DFT results

DFT-r2SCAN predicts that Ba2Zn(BO3)2 (C2/m) has an average volume per atom of 12.6 A^3/atom. As measured, Ba2Zn(BO3)2 (Pca21) has a volume of 15.12 Å³/atom (diffraction).
DFT-r2SCAN predicts that La6SnGe2 (Immm) has an average volume per atom of 31.7 A^3/atom.
DFT-r2SCAN predicts that LaSnF5 (C2/c) has an average volume per atom of 21.3 A^3/atom.
DFT-r2SCAN gives La5IrAu2 (Pbam) an average volume per atom of 30.1 A^3/atom.
DFT-r2SCAN gives LaY2Co2 (C2/c) an average volume per atom of 23.8 A^3/atom.
DFT-r2SCAN predicts that Y2Ni3IrGe4 (P-4m2) has an average volume per atom of 16.1 A^3/atom.
DFT-r2SCAN predicts that MnPd15Zn4 (P4/mmm) has an average volume per atom of 14.6 A^3/atom.
r2SCAN+rVV10 gives RbAgSnCl6 (P-31c) an average volume per atom of 30.7 A^3/atom.